1. V6PdPt (Pm-3): OFR2 volume 14 Å³ per atom
2. disilicon hexaiodide (SiI3) (R-3): r2SCAN+D3(BJ) (remark: doubtful: two programs disagree under rev-vdW-DF2) volume 42 Å³ per atom [measured: volume = 40.90 Å³/atom (173 K, diffraction)]